Computed values

D022 VPt3 (I4/mmm)
functional: HSEsol
net magnetization: 0.29 μB per atom
observed: saturation moment per atom 0.025 μB (4.2 K, high-field magnetization to 150 kOe)

VHfS4 (P-6m2), on the lattice of WHfS4
functional: HSE06+D3(BJ)
net magnetization: 0.17 μB per atom

cubic Sr₂IrNiO₆
functional: TPSS
net magnetization: 0.50 μB per atom

IrNi₅ (Cmmm), -0.75% equibiaxial strain in (010)
functional: BEEF-vdW
net magnetization: 0.62 μB per atom

FeNiSi2 (P4/mmm)
functional: mBEEF
net magnetization: 0.36 μB per atom

MnAl (Pm-3m), -1% biaxial strain in the (111) plane
functional: r2SCAN+SOC
net magnetization: 1.63 μB per atom

ZrV₂N₃ (R32), constrained to the ZrNb₂N₃ lattice
functional: optB88-vdW
net magnetization: 0.15 μB per atom

CuZnSn₂O₆ (R3)
functional: TASK
net magnetization: 0.10 μB per atom

γ′-TiCo₃
functional: DFT-LDA
net magnetization: 0.00 μB per atom

VMoSSe₃ (P3m1)
functional: optB88-vdW
net magnetization: 0.15 μB per atom

SrMoF₆ (I4/m), uniaxial strain ∥ [110]: +1%
functional: GGA-PBEsol
net magnetization: 0.25 μB per atom

D019 WCo₃, +3% equibiaxial strain in (101̄0)
functional: r²SCAN
net magnetization: 0.50 μB per atom

Mn4Pd4Ge (I4/mmm), on the lattice of Ag4Pd4Ge
functional: GGA-PBEsol
net magnetization: 1.82 μB per atom

TiTaCd₂ (P4/mmm)
functional: GGA-PBEsol
net magnetization: 0.21 μB per atom

MnRh₂Sn (I4/mmm)
functional: r²SCAN
net magnetization: 0.00 μB per atom
observed: MnRh2Sn (L21, Fm-3m): saturation moment per atom 0.775 μB (spontaneous magnetisation at 4.2 or 5 K)

Ba₂Co₃IrAs₄ (C222)
functional: GGA-PBEsol
remark: doubtful: it relaxed to a cell whose proportions differ from the given one's by over 8%
net magnetization: 0.08 μB per atom